Calculated properties

| formula | symmetry | system | functional | remark | result | measured |
|---|---|---|---|---|---|---|
| cubic perovskite PbMoO₃ | Pm-3m | external pressure of 2 GPa | DFT-PBEsol | - | a-axis length 3.958 Å; mass density 9.408 g/cm^3; average nearest-neighbor distance 2.143 Å | PbMoO3 (Pm-3m) at ambient pressure: a = 3.999 Å (neutron powder diffraction at room temperature) |
| trigonal Zr₂SeTe₃ | P3m1 | cell parameters taken from Mo₂SeTe₃ | rev-vdW-DF2 | - | mean density of states in a window of roughly ±0.2 eV centred on E_F 0.917 states/eV per atom | - |
| Ga3AlPAs3 | Cm | - | PET-MAD-S 1.6 (machine-learned potential) | - | ΔH_f -0.50 eV atom⁻¹ | - |
| monoclinic Ta₃W₄Ag intermetallic | Pm | external pressure of 10 GPa | EAM (force field) | - | V/N 16.3 Å³ per atom | - |
| monoclinic W₂S₃Se | Cm | -1.5% [010] uniaxial strain, lateral dimensions fixed | PBE+D3(BJ) | - | E(ε) − E(0) 3.364 meV per atom; uniaxial stress (+ tensile, − compressive) -3.838 GPa | - |
| MgCdZnS3 | P3m1 | - | DFT-PBE | - | electron effective mass m* 0.18 m_e | - |
| TiMoSeTe₃ | - | two-dimensional crystal | DFT-HSE06 | - | calculated band-gap energy 0.00 eV | - |
| tetragonal hafnium tungsten oxide (HfWO₅) | I4mm | - | MACE-MPA-0 (machine-learned potential) | - | V/N 20.0 Å³ per atom | - |
| orthorhombic MnFe₂Pd₄Pt₅ intermetallic | Pmm2 | cell parameters taken from MnFe₂Pd₄Ni₅ | DFT-PBEsol | - | mean density of states in a window of roughly ±0.4 eV centred on E_F 0.928 states/eV per atom; spin polarisation near the Fermi level -18.86 %; largest single-site spin moment (m_max) 3.408 Bohr magnetons | - |
| orthorhombic aluminum hafnium niobium oxide (AlHf₂NbO₈) | Cmm2 | - | DFT-PBEsol | - | mass density 7.391 g/cm^3; average nearest-neighbor distance 1.966 Å; a-axis length 6.588 Å; lattice parameter b 6.682 Å; cell parameter along the c axis 6.174 Å; average Al-site bond length (6 nearest neighbors) 1.950 Å | - |
| tetragonal Co₂VP₂O₉ | I4cm | - | DFT-r2SCAN | - | magnetic moment per atom 0.36 μB/atom | - |
| monoclinic calcium zinc oxide (CaZn₃O₄) | C2/m | - | DFT (LDA) | - | lowest q = 0 optical phonon frequency ν_opt (minus sign if imaginary) 119.0 1/cm | - |
| tetragonal calcium tin zinc selenide (CaSn₂ZnSe₄) | P4mm | - | rev-vdW-DF2 | - | ΔH_f -0.67 eV atom⁻¹ | - |
| Ga5P3Sb2 | R3m | - | PET-MAD-S 1.6+D3(BJ) (machine-learned potential) | - | lowest q = 0 optical phonon frequency ν_opt (minus sign if imaginary) 39.48 1/cm | - |
| orthorhombic zirconium titanium oxide (ZrTi₃O₈) | C222 | -1% strain applied along the [001] axis | vdW-DF-cx | - | calculated band-gap energy 2.26 eV | - |
| AlMo | P3m1 | - | DFT-r2SCAN | - | V/N 15.6 Å³ per atom | - |
| monoclinic ZrO₂ | P2₁/c | - | DFT-r2SCAN | - | mass density 5.778 g/cm^3; average nearest-neighbor distance 2.087 Å; a-axis length 5.154 Å; lattice parameter b 5.226 Å; cell parameter along the c axis 5.331 Å; β (conventional cell) 99.41 degrees | density = 5.89 g/cm³ (baddeleyite, specific gravity), a = 5.145, b = 5.208 Å (monoclinic (baddeleyite), on the paper's own axes) |
| TiTa3Mo4 | Cmm2 | +1% biaxial strain in the (010) plane | EAM (force field) | - | E(ε) − E(0) 3.485 meV per atom; average of the two in-plane principal stresses (tension taken as positive) 3.290 GPa | - |
| trigonal WMoSTe₃ | P3m1 | - | rVV10 | - | lowest q = 0 optical phonon frequency ν_opt (minus sign if imaginary) 22.20 1/cm | - |
| rhombohedral cadmium chloride (CdCl₂) | R-3m | ε_biax = +1.5% in the (0001) plane | PBE+D3(BJ) | - | E(ε) − E(0) 1.815 meV per atom; average of the two in-plane principal stresses (tension taken as positive) 0.929 GPa | - |
| rhombohedral GeSn₂N₄ | R3m | - | rev-vdW-DF2 | - | V/N 12.8 Å³ per atom | - |
| tetragonal Ca₃BN₃ | P4/mmm | +2.25% strain applied along the [100] axis | DFT-PBE | - | calculated direct gap E_g,dir 0.531 eV | - |
| MoSi2-type Hf₂Cu | I4/mmm | ε_biax = -0.8% in the (001) plane | DFT-PBEsol | without LO-TO splitting | highest-frequency Γ mode without LO–TO splitting 162 1/cm | - |
| trigonal Cd₃Hg₃S₅Te | P3m1 | - | Stillinger-Weber (force field) | - | arithmetic mean of the Voigt and Reuss shear moduli 27.63 GPa; Hill Young's modulus E_H 72.12 GPa; elastic stiffness constant C11 101.0 GPa; elastic stiffness constant C12 44.64 GPa; elastic stiffness constant C13 39.99 GPa; elastic stiffness constant C33 104.3 GPa | - |
| zinc-blende CuCl | F-43m | +1% strain applied along the [001] axis | DFT-PBEsol | - | mass density 4.425 g/cm^3; average nearest-neighbor distance 2.294 Å; shortest Cl–X distance (X in the first shell) 2.294 Å; longest center-to-vertex distance in the Cl coordination polyhedron 2.294 Å; mean ε_trans -0.458 % | unstrained CuCl (zincblende, F-43m): density = 4.136 g/cm³ |
| Fe2CoNi | P4/mmm | +0.5% biaxial strain in the (100) plane | TPSS | - | mean density of states in a window of roughly ±0.2 eV centred on E_F 1.142 states/eV per atom; Fermi velocity averaged over the Fermi surface 2.436 10⁵ m/s; spin polarisation near the Fermi level -75.31 %; largest single-site spin moment (m_max) 2.711 Bohr magnetons | - |
| GeP | - | two-dimensional crystal, both in-plane lattice constants changed by +2.4% | GLLB-SC | doubtful | electron effective mass m* 0.27 m_e | - |
| cubic cadmium manganese oxide (Cd₂Mn₂O₇) | Fd-3m | - | DFT-PBE | doubtful: it includes the strain energy of another functional's geometry | ΔH_f -1.26 eV atom⁻¹ | - |
| rhombohedral Al₂PAs | R3m | ε_biax = -0.75% in the (0001) plane | HSE06@PBE | - | calculated direct gap E_g,dir 2.978 eV | - |
| orthorhombic Nb₃Ru₂Al₃ intermetallic | Pmm2 | - | DFT-PBEsol | doubtful: it includes the strain energy of another functional's geometry | ΔH_f -0.32 eV atom⁻¹ | - |
| cubic Mn₆FeNi intermetallic | Pm-3 | - | PET-OMat-S (machine-learned potential) | - | longitudinal sound velocity v_l (polycrystalline) 5.390 km s⁻¹; shear sound speed (polycrystalline) 3.314 km s⁻¹; Debye temperature from elastic wave velocities 491.8 K | - |
| cubic barium strontium oxide (Ba₃SrO₄) | Pm-3m | +1.5% strain applied along the [001] axis | rigid-ion Morse (force field) | - | E(ε) − E(0) 1.803 meV per atom; uniaxial stress (+ tensile, − compressive) 1.876 GPa | - |